Computed values

- Ge1 Mn3 S4 (I4/mmm, No. 139): HSE06 computed band gap 1.04 eV
- sulvanite-type Cu3TaTe4: r2SCAN, of the electrons alone refractive index 2.905, birefringence 0.000
- LaTc2Si2 (I4/mmm): PBE net magnetic moment 0.00 μB per atom
- lithium scandium indium bromide LiScIn2Br6 (Fm-3m, No. 225): HSE06 computed least direct gap 4.06 eV
- H2 Rb1 S2 Tl1 (I4/m, No. 87): HSE06 computed least direct gap 3.03 eV, density 4.09 g/cm³, energy above competing phases 14 meV/atom
- cesium rubidium silver antimonide CsRb2Ag3Sb2 (R3m, No. 160): r2SCAN+rVV10 volume 34.2 Å³ per atom
- RhSe3 (C2/m): r2SCAN+D4 resistivity times mean free path, along the worst axis 254.9 10⁻¹⁶ Ω m², ratio of the highest to the middle plasma frequency 1.3
- vacancy-ordered double perovskite Rb2ZrCl6 (Fm-3m, No. 225): r2SCAN+rVV10 volume 28.2 Å³ per atom [observed: volume 29.29 Å³/atom (diffraction)]